crystal & symmetry & method & atomic volume [Å³ per atom] & lab value \\
\hline
cryolite (AlNa$_{3}$F$_{6}$) & - & optB86b-vdW & 11.8 & volume 11.75 Å³/atom (diffraction) \\
CdTl$_{4}$I$_{6}$ & P4/mnc & GGA-PBE & 40.6 & volume 37.16 Å³/atom (293 K, diffraction) \\
B2 CuSc & Pm$\bar{3}$m & r²SCAN0 & 17.2 & volume 17.26 Å³/atom (diffraction) \\
B2 PdLu & - & r²SCAN & 19.9 & volume 19.91 Å³/atom (diffraction) \\
SnIrMn & F$\bar{4}$3m & optB86b-vdW & 18.9 & volume 19.69 Å³/atom (diffraction) \\
L12 AuCu$_{3}$ & - & HSE06+D3 & 12.6 & volume 13.08 Å³/atom (diffraction) \\
Tl2Te3 & Cc & BEEF-vdW & 39.0 & volume 32.91 Å³/atom (diffraction) \\
Ba(IO3)2·H2O & C2/c & revPBE+D3 & 15.2 & volume 14.91 Å³/atom (diffraction) \\